First-principles data

CuO (C2/c, no. 15) by hybrid DFT (HSE06) -> site magnetic moment (max.) 0.71 μ_B, magnetization 0.00 T, energetic preference for ferromagnetism over the lowest-lying alternative ordering -36 meV per magnetic atom [measured: CuO (monoclinic tenorite, AF1 collinear AFM phase, C2/c): ordered moment 0.68 μB (for Cu, neutron diffraction)]
ZrNbMn4 (F-43m, no. 216) by DFT-PBEsol -> site magnetic moment (max.) 0.75 μ_B, magnetization 0.41 T, magnitude of the spin polarisation P at the Fermi energy 12 %, energetic preference for ferromagnetism over the lowest-lying alternative ordering 14 meV per magnetic atom